First-principles data

Na<sub>2</sub>SrPbBr<sub>6</sub> (space group R3, no. 146) (with the lattice vectors of Na<sub>2</sub>SrPbCl<sub>6</sub>) was studied in optB86b-vdW, where its calculated smallest direct gap equals 3.742 eV.

Within LDA, wurtsalt ZnZrN<sub>2</sub> (+3% biaxial strain parallel to (0001)) is found to have a V/N of 12 Å³/atom.

Within G0W0+BSE, Ba<sub>2</sub>Nb<sub>2</sub>O<sub>7</sub> (space group C2/m, no. 12) (uniaxial strain ε = -1.5% along [010]) is found to have a binding energy E<sub>b</sub> of the lowest-energy direct exciton of 1.677 eV, a photon energy of the first optically allowed exciton resonance of 4.312 eV and a n at 589 nm including e–h interaction of 1.903.

Within HSE06, Hg2Zn5STe6 (space group R3m) is found to have a calculated smallest direct gap of 0.520 eV.

Within HSE06, LuTaGe<sub>4</sub> (space group Amm2, no. 38) is found to have a density of states within about 0.2 eV of the Fermi energy of 0.207 states/eV per atom.

Experimentally, unstrained Cs2ZrCl6 (Fm-3m) has a volume of 31.31 Å³/atom (diffraction). Within HSE12+SOC, cesium zirconium chloride (space group P-3m1, no. 164) (uniaxial strain ε = +0.5% along [1-100]) is found to have a V/N of 33 Å³/atom.

Within r2SCAN, Na<sub>3</sub>TaSeS<sub>3</sub> (space group Cm, no. 8) is found to have an average S nearest-neighbor distance of 2.275 Å and an average Se nearest-neighbor distance of 2.405 Å.

D022 TaNi3 (space group I4/mmm) was studied in HSE06 (remark: doubtful: it includes the strain energy of another functional's geometry), where its enthalpy of formation equals -0.3 eV per atom.